Computed values

hexagonal Ga2FeZr6 (0001) (No. 189), half a plane of Zr3Fe termination above Zr3Ga2 by DFT-r2SCAN -> surface energy 1.85 J/m2
chalcopyrite MgSiP2, point defect As(Si) by r²SCAN with HSE06 band edges -> zero phonon line (hole capture at charge 0) 1.65 eV, relaxation energy (hole capture at charge 0) 0.23 eV, mean phonon energy (hole capture at charge 0) 39 meV, lower bound on the Huang Rhys factor (hole capture at charge 0) 5.8, classical barrier to nonradiative capture (hole capture at charge 0) 2.23 eV, emission peak if radiative (hole capture at charge 0) 1.42 eV
monoclinic Zn2TeS (No. 8), point defect S(Zn), site 2a at 0.23 0 0.75 by r²SCAN with HSE06 band edges -> zero phonon line (hole capture at charge -1) 1.12 eV, relaxation energy (hole capture at charge -1) 0.88 eV
orthorhombic Ag3N5O6 (110) (No. 36), O termination above O, N (out of AgNO), AgO (out of AgNO) and AgNO2, from the bulk band edges by DFT-HSE06 -> ionization energy 7.19 eV
Cu2Ga2TeSe3 (C2), (110) surface, ending in Te over Ga and, on the other side, ending in Cu over Se by DFT-r2SCAN -> mean surface energy 0.44 J/m², mean tensile surface stress averaged over directions 0.2 N/m
MoO3 (Pna21) by DFT-r2SCAN -> volume 13.6 Å³/atom; vs experiment: MoO3 (Pnma): volume = 12.69 Å³/atom (diffraction)
orthorhombic Ba2Si (100) (No. 62), Ba termination above Ba by DFT-r2SCAN -> outer atoms move out from slab middle (Ba) -0.60 Å
tetragonal CrSrO4 (No. 88), point defect O(i), in the growth that favours it most by r²SCAN with HSE06 band edges (remark: further charges may be stable) -> formation energy with Fermi level in mid gap 2.74 eV
hexagonal La2O3 (No. 164), F(O)–Ge(La) center by PBE0 (remark: the host may rearrange around F_O–Ge_La(-2)) -> binding energy (positive if they attract) (F_O(+1) + Ge_La(-3) → F_O–Ge_La(-2)) 0.60 eV
monoclinic PtGeS4 (No. 10) by r²SCAN+rVV10 -> layer ionisation energy 6.39 eV, layer electron affinity 4.97 eV, layer thickness between outermost nuclei 2.69 Å, layer spacing in the crystal 5.60 Å, shortest contact between layers 3.51 Å
baddeleyite-type HfO2, N(O)–Cu(i) center by DFT-HSE06 (remark: the host may rearrange around N_O–Cu_i(-2)) -> net spin moment (charge -2) 0 μB
scheelite-type ZnCaF4 by DFT-r2SCAN -> nearest neighbours (Zn–F) 1.93 Å, nearest neighbours (Ca–F) 2.32 Å